First-principles data

Compound & Symmetry & System & experimental value & Functional & Remark & Result \\
\hline
trigonal In$_{3}$Al$_{3}$PSb$_{5}$ & P3m1, no. 156 & neutral P$_\text{Al}$ (site 2 of 3), simulation box of 36 atoms & - & r2SCAN meta-GGA & - & mean outward NN displacement Δr around the defect 0.035 Å; maximum atomic displacement in the host lattice 0.048 Å \\
triclinic Sn$_{2}$Ge$_{2}$Si$_{3}$ & P1, no. 1 & P$_\text{Si}$ (site 5 of 6), 1/12 substitution & - & r2SCAN meta-GGA & - & a-axis length 4.162 Å; unit cell dimension b 7.114 Å; length of lattice vector c 12.26 Å; avg. dopant–NN distance (4 neighbors) 2.482 Å; per-atom volume change ΔV/V$_{0}$ -0.079 % \\
monoclinic Tl$_{5}$BiSe$_{4}$ (110) & C2/m, no. 12 & film thickness 8.3 Å & - & DFT (PBEsol) & - & CBM depth below vacuum 3.37 eV \\
rhombohedral La$_{4}$Ga$_{2}$Al (10$\bar{1}$1) & R$\bar{3}$m, no. 166 & film thickness 4.4 Å & - & DFT (PBEsol) & - & D(E) averaged from about 0.2 eV below to about 0.2 eV above E$_{F}$ 1.327 states/eV per atom \\
cubic RbMgCl$_{3}$ & Pm$\bar{3}$m, no. 221 & Sb$_\text{Mg}$, 1/7 substitution & - & r2SCAN+rVV10 & - & substitutional energy 6.39 eV \\
monoclinic Co$_{5}$Al$_{6}$ & C2/m, no. 12 & Fe$_\text{Co}$ (14-fold site), 1/15 substitution & - & HSE06 hybrid DFT & - & D(E) averaged from about 0.4 eV below to about 0.4 eV above E$_{F}$ 0.247 states/eV per atom \\
cubic VAl$_{12}$ & Im$\bar{3}$, no. 204 & Ge$_\text{Al}$, 1/24 substitution & - & HSE06 hybrid DFT & - & D(E) averaged from about 0.4 eV below to about 0.4 eV above E$_{F}$ 0.370 states/eV per atom \\
rhombohedral ordered Hf$_{0.5}$Ti$_{0.5}$Ni & R$\bar{3}$m, no. 166 & - & - & DFT (PBEsol) & - & D(E) averaged from about 0.2 eV below to about 0.2 eV above E$_{F}$ 0.777 states/eV per atom; average Fermi velocity 2.194 10⁵ m/s; Hill-averaged shear modulus G$_{H}$ 53.41 GPa; E$_{VRH}$ 143.1 GPa; stiffness matrix element C11 254.8 GPa; stiffness matrix element C12 123.5 GPa \\
tetragonal Ca$_{9}$In$_{4}$ & I4/m, no. 87 & - & - & PET-OMat-S (machine-learned potential) & - & wavenumber of the lowest-lying optical phonon at the Brillouin zone centre (negative if imaginary) 45.65 cm-1 \\
Ta5Co & C2/m & - & - & DFT (PBEsol) & - & a-axis length 10.12 Å; unit cell dimension b 3.256 Å; length of lattice vector c 6.290 Å; density ρ 16.27 g/cm³; mean nearest-neighbour distance 2.730 Å; β (conventional cell) 108.4 deg \\
tetragonal Hf$_{4}$AuS$_{8}$ & I$\bar{4}$m2, no. 119 & neutral Au$_\text{Hf}$, vs. pure elements, 26 atoms/cell & - & r2SCAN+rVV10 & doubtful: it includes the strain energy of another functional's geometry & E$_{f}$ 4.95 eV \\
FeCoNi & P4/mmm & - & - & DFT (PBEsol) & - & theoretical E$_{gap}$ 0.00 eV \\
Sc6AlN7 & R-3m & - & - & DFT (PBEsol) & - & theoretical HOMO-LUMO energy gap ΔE$_{HL}$ 0.000 eV \\
tetragonal Zr$_{2}$NbPt$_{9}$ & P4/mmm, no. 123 & neutral Nb$_\text{Pt}$ (site 2 of 4), simulation box of 24 atoms & - & r2SCAN meta-GGA & - & mean outward NN displacement Δr around the defect 0.007 Å; maximum atomic displacement in the host lattice 0.068 Å \\
orthorhombic Sr$_{2}$La$_{2}$O$_{5}$ (001) & Cmce, no. 64 & film thickness 10.2 Å & - & DFT (PBEsol) & - & CBM depth below vacuum 1.32 eV \\
orthorhombic ordered Sc$_{0.4}$In$_{0.4}$Ga$_{0.2}$N (010) & Immm, no. 71 & film thickness 6.8 Å & - & optB88-vdW & - & theoretical minimum direct energy gap 0.778 eV \\
hexagonal LaScO$_{3}$ (11$\bar{2}$0) & P$\bar{6}$m2, no. 187 & film thickness 8.9 Å & bulk LaScO3 (Pnma): band gap = 6.0 eV (onset of optical conductivity) & HSE06 hybrid DFT & - & theoretical minimum direct energy gap 2.335 eV \\
YI$_{3}$ & - & 2D sheet & - & HLE16 & - & IP 8.20 eV \\
Ag2HgSiSe3Te & Cm & (010) surface, 8.3 Å film & - & r2SCAN+SOC & doubtful: it includes the strain energy of another functional's geometry & γ$_{surf}$ 0.26 J m-2 \\
orthorhombic VNbO$_{4}$ & Pmma, no. 51 & Hf$_\text{V}$, 1/4 substitution & - & mBEEF & - & total spin moment per cell 7 μB; maximum site-projected spin moment 1.827 μB \\
monoclinic TiCu$_{2}$Al$_{3}$ & Pm, no. 6 & neutral Ti$_\text{Al}$ (site 1 of 3), simulation box of 24 atoms & - & MS-B86bl & - & D(E) averaged from about 0.4 eV below to about 0.4 eV above E$_{F}$ 0.460 states/eV per atom \\
monoclinic Co$_{7}$NiB$_{8}$ & Pm, no. 6 & neutral O$_\text{i}$, vs. pure elements, 32 atoms/cell & - & OFR2 & doubtful: it includes the strain energy of another functional's geometry & E$_{f}$ 3.82 eV \\
monoclinic Ba$_{2}$Sn$_{3}$O$_{8}$ & C2/m, no. 12 & - & - & HSE06 hybrid DFT & - & theoretical E$_{gap}$ 3.91 eV \\
trigonal TiTaC & P3m1, no. 156 & - & - & r2SCAN meta-GGA & - & a-axis length 3.078 Å; length of lattice vector c 4.916 Å; density ρ 9.912 g/cm³; mean nearest-neighbour distance 2.155 Å; shortest interatomic distance d$_{min}$ 2.144 Å \\